Computed values

| crystal | symmetry | system | measured | theory | result |
|---|---|---|---|---|---|
| Ga7NP3Sb3 | R3m | on the lattice of Ga7NP3As3 | - | r2SCAN+SOC | calculated VBM–CBM gap 0.00 eV |
| orthorhombic ZnCd$_2$S$_2$Se | Imm2, orthorhombic | - | - | DFT-PBEsol | E$_{form}$ -0.65 eV/atom |
| chalcopyrite CuInS2 | I-42d | at 4.5 GPa | CuInS2 (I-42d) at ambient pressure: band gap 1.5 eV (optical absorption and thermoreflectance) | PBEsol0 | calculated VBM–CBM gap 1.92 eV |
| monoclinic Ti-Ta-Cu compound TiTaCu$_2$ | P2/m, monoclinic | - | - | DFT (r2SCAN) | ⟨d⟩ from the Cu site to its 12 NNs 2.751 angstrom |
| orthorhombic La-Cu-In compound La$_4$CuIn$_3$ | Pmm2, orthorhombic | +1% strain along [010], no Poisson relaxation | - | DFT-PBEsol | calculated VBM–CBM gap 0.00 eV |
| rhombohedral La-Cu-Ga compound LaCuGa$_2$ | R$\bar{3}$m, rhombohedral | constrained to the LaAuGa$_2$ lattice | - | DFT-PBEsol | frequency of the lowest Γ-point optical mode (negative values denote imaginary frequencies) 87.21 1/cm |
| zinc-blende cobalt mononitride | - | pressure: 9 GPa | - | AM05 | calculated VBM–CBM gap 0.00 eV |
| trigonal In$_5$AlP$_4$Sb$_2$ | P3m1, trigonal | ε_[1$\bar{1}$00] = +1.5%, uniaxial | - | GAM | mean atomic volume 29.1 Å³/atom |
| triclinic PCl$_2$Br | P1, triclinic | constrained to the AsCl$_2$Br lattice | - | DFT (LDA) | calculated smallest direct gap 1.943 eV |
| AuInAg2 | P4/mmm | on the lattice of AuInSn2 | - | DFT-PBEsol | density of states N(E) averaged over approximately E$_F$ ± 0.2 eV 0.383 states/eV per atom |
| C2Cl4S2 | P21/c | at 1.5 GPa | - | GW (G₀W₀@HSE06) | calculated VBM–CBM gap 5.57 eV |
| WCu2 | P6/mmm | - | - | DFT (r2SCAN) | ρ 13.39 g/cm^3; nearest-neighbor distance averaged over all atoms 2.459 angstrom; cell parameter a 4.173 angstrom; unit cell dimension c 2.557 angstrom; ⟨d⟩ from the W site to its 14 NNs 2.703 angstrom |